{"compound": "Na5Mg6Zn4Al5S20", "space_group": "Cm", "method": "r²SCAN", "electronic permittivity by r2SCAN": 4.65}
{"compound": "Ba3TiO5", "space_group": "R3c", "method": "r²SCAN", "electronic permittivity by r2SCAN": 3.77}
{"compound": "WTe3O12", "space_group": "R-3", "method": "r²SCAN", "electronic permittivity by r2SCAN": 4.85}
{"compound": "Zn2GaTaN4", "space_group": "I-42m", "method": "r²SCAN", "electronic permittivity by r2SCAN": 6.13}
{"compound": "LiB13C2", "space_group": "Imma", "method": "r²SCAN", "electronic permittivity by r2SCAN": 6.70}
{"compound": "KTaO3", "space_group": "Fd-3m", "method": "r²SCAN", "electronic permittivity by r2SCAN": 4.04, "experiment": "KTaO3 (Pm-3m): electronic permittivity = 4.3 (single crystal, infrared reflectivity)"}
{"compound": "LiCuMg3S4", "space_group": "R3m", "method": "r²SCAN", "electronic permittivity by r2SCAN": 5.38}
{"compound": "GaAl3N4", "space_group": "P-43m", "method": "r²SCAN", "electronic permittivity by r2SCAN": 4.53}
{"compound": "LuBO3", "space_group": "P63/m", "method": "r²SCAN", "electronic permittivity by r2SCAN": 3.54}
{"compound": "PbHfO4", "space_group": "P2/c", "method": "r²SCAN", "electronic permittivity by r2SCAN": 5.29}